DFT results

1. HgLaO<sub>6</sub>I (P312): r2SCAN+D3(BJ) (remark: without LO-TO splitting) highest zone-center phonon 716 cm-1
2. TaP (I41md), +1.6% biaxial strain in the (001) plane, other dimensions held: DFT-PBEsol (remark: without LO-TO splitting) highest zone-center phonon 396 cm-1 [lab value: unstrained TaP (I41md): highest zone-centre phonon = 411 cm⁻¹ (single crystal, Raman at room temperature)]
3. Y<sub>2</sub>AsO<sub>2</sub> (I4/mmm): DFT-HSE06 (remark: without LO-TO splitting) highest zone-center phonon 572 cm-1
4. ZrNbAlC (zirconium niobium aluminum carbide) (P-3m1): MACE-MPA-0 (machine-learned potential) (remark: without LO-TO splitting) highest zone-center phonon 522 cm-1
5. ordered Mg<sub>0.5</sub>Zn<sub>0.5</sub>S<sub>0.25</sub>Te<sub>0.75</sub> (Pmm2), using the Mg<sub>2</sub>Cd<sub>2</sub>STe<sub>3</sub> cell parameters: MACE-MPA-0 (machine-learned potential) (remark: without LO-TO splitting) highest zone-center phonon 273 cm-1
6. RhAg<sub>2</sub>Zn<sub>4</sub> intermetallic (I4/mmm): DFT-PBEsol (remark: without LO-TO splitting) highest zone-center phonon 242 cm-1
7. Pt2Cu (I4/mmm): EAM (force field) (remark: without LO-TO splitting) highest zone-center phonon 215 cm-1
8. GaB<sub>2</sub>P<sub>3</sub> (P3m1): DFT-PBEsol (remark: without LO-TO splitting) highest zone-center phonon 752 cm-1